DFT results

| Crystal | Symmetry | System | Method | Remark | Result | experimental value |
|---|---|---|---|---|---|---|
| Cl1 H1 O1 Sr1 | C2/m, monoclinic | - | hybrid DFT (HSE06) | - | formation energy -2.24 eV/atom | - |
| Hf1 S3 Se1 Zr1 | Pm, monoclinic | - | SevenNet-0+D3(BJ) (machine-learned potential) | - | shear modulus (Hill average) 23.14 GPa; Young's modulus (Hill average) 58.54 GPa; Poisson's ratio (Hill average) 0.265 | - |
| O9 P8 | R$\bar{3}$m, rhombohedral | - | rev-vdW-DF2 | - | density of states within about 0.4 eV of the Fermi level 0.203 states/eV per atom | - |
| InS | P63/mmc | - | SevenNet-l3i5+D3(BJ) (machine-learned potential) | - | volume 26.5 Å³/atom | InS (Pnnm): volume 23.29 Å³/atom (diffraction) |
| Ti-In compound Ti$_{5}$In$_{11}$ | P4mm, tetragonal | - | PET-OMAD-S (machine-learned potential) | - | formation energy -0.12 eV/atom | - |
| Nb-Co-Ni-Cu compound Nb$_{4}$Co$_{3}$Ni$_{3}$Cu$_{2}$ | Pm, monoclinic | - | DFT-PBEsol | - | density of states within about 0.4 eV of the Fermi level 1.226 states/eV per atom | - |
| lithium lutetium hydride LiLuH$_{4}$ | I4$_{1}$/a, tetragonal | - | DFT-PBEsol | - | mean electron effective mass 0.48 m_e | - |
| Ca-In-Bi compound CaIn$_{2}$Bi | P4/mmm, tetragonal | - | hybrid DFT (HSE06) | - | density of states within about 0.2 eV of the Fermi level 0.394 states/eV per atom; elastic constant C11 47.97 GPa; elastic constant C12 37.21 GPa; elastic constant C13 31.20 GPa; elastic constant C33 42.19 GPa; elastic constant C44 13.54 GPa | - |
| Al2 As5 B1 Ga2 | R3m, rhombohedral | -1.2% [0001] uniaxial strain | hybrid DFT (HSE06) | - | calculated band gap 0.92 eV | - |
| LuC$_{2}$ (lutetium dicarbide) | C2/m, monoclinic | - | hybrid DFT (HSE06) | - | density of states within about 0.2 eV of the Fermi level 0.062 states/eV per atom | - |
| C1 Hf4 N2 | P1, triclinic | P1-ordered, unlike-pair fraction 25% | hybrid DFT (HSE06) | - | density of states within about 0.4 eV of the Fermi level 0.233 states/eV per atom | - |
| Hf3 Se7 Te1 V1 | P3m1, trigonal | - | TM | - | density of states within about 0.4 eV of the Fermi level 0.282 states/eV per atom; spin polarisation near the Fermi level 54.83 %; largest spin moment on one atom 1.357 μB | - |
| Cs2GeCl5Br | I4mm | - | DFT-PBEsol | - | calculated smallest direct gap 1.680 eV | - |
| Li-Y-Ni-Sn compound LiYNiSn | F$\bar{4}$3m, cubic | - | DFT-PBEsol | - | bulk modulus 90 GPa | - |
| silver zinc gallium sulfide AgZnGaS$_{3}$ | Cm, monoclinic | +2% biaxial strain in (001), no Poisson relaxation | DFT (LDA) | doubtful | hole mass (harmonic mean over directions) 1.173 m_e | - |
| nickel cobalt silicide NiCoSi | P4/nmm, tetragonal | - | MACE-MPA-0 (machine-learned potential) | - | elastic constant C44 16.58 GPa; Poisson's ratio (Hill average) 0.402; longitudinal speed of sound in a polycrystal 5.800 km/s; transverse speed of sound in a polycrystal 2.350 km/s; elastic Debye temperature 350.4 K | - |
| B19 MoIr | - | - | DFT-PBEsol | - | volume 14.5 Å³/atom | volume 14.64 Å³/atom (diffraction) |
| Cr6In6P2N | C2/m | - | PET-OMat-S (machine-learned potential) | - | volume 17.4 Å³/atom | - |
| HfPdCdAl | F-43m | - | SCAN | - | density of states within about 0.2 eV of the Fermi level 0.330 states/eV per atom; mean Fermi velocity 7.085 10⁵ m/s | - |
| As3 Cd2 P1 Si2 | P1, triclinic | P1-ordered, unlike-pair fraction 58% | hybrid DFT (HSE06) | doubtful: it includes the strain energy of another functional's geometry | formation energy -0.10 eV/atom | - |
| C$_{6}$H$_{8}$N$_{2}$O$_{2}$ | P2$_{1}$/c, monoclinic | at a pressure of 1 GPa | HSE06+D3 | - | calculated band gap 3.16 eV | - |
| CrAsSiO | Pmmn | spins up-down-up-down | PBEsol+SOC | - | net magnetic moment 0.00 μB/atom | - |
| indium silver antimonide InAg$_{2}$Sb | P4/mmm, tetragonal | - | DFT-PBEsol | - | volume 22.9 Å³/atom | - |
| As2 O1 Yb4 | I4/mmm, tetragonal | - | DFT-PBEsol | - | onset of strong absorption (10 per μm) 1.865 eV; reflectance at 589 nm 34.63 %; refractive index at 589 nm 3.648; extinction coefficient at 589 nm 0.847; refractive index at 193 nm 1.485; extinction coefficient at 193 nm 1.847 | - |
| Ti-W-Al compound TiW$_{5}$Al$_{2}$ | P$\bar{4}$m2, tetragonal | - | DFT-PBEsol | - | volume 15.2 Å³/atom | - |
| Mn-Fe-Ni compound Mn$_{4}$FeNi$_{3}$ | Pmmm, orthorhombic | - | SevenNet-0 (machine-learned potential) | without LO-TO splitting | highest zone-center phonon frequency 270 cm-1 | - |
| Cd-Ti-Ga compound CdTiGa$_{2}$ | P4/mmm, tetragonal | - | DFT (r2SCAN) | - | bulk modulus 103 GPa | - |
| beryllium cadmium zinc sulfide BeCd$_{3}$Zn$_{6}$S$_{10}$ | Pm, monoclinic | - | hybrid DFT (HSE06) | - | calculated smallest direct gap 2.727 eV | - |
| Ga5Al3N7As | P3m1 | - | rVV10 | - | density of states within about 0.4 eV of the Fermi level 0.094 states/eV per atom | - |
| Na$_{3}$TaF$_{8}$ (sodium octafluorotantalate) | C2/c, monoclinic | - | DFT-PBEsol | - | calculated smallest direct gap 5.162 eV | - |
| LuCrO4 | C2/c | - | DFT-PBEsol | doubtful: it relaxed to a cell whose proportions differ from the given one's by over 8% | formation energy -2.64 eV/atom | - |
| Ru-Ti-Ni-Al compound Ru$_{2}$TiNiAl$_{4}$ | P4mm, tetragonal | - | AM05 | - | density of states within about 0.2 eV of the Fermi level 0.659 states/eV per atom | - |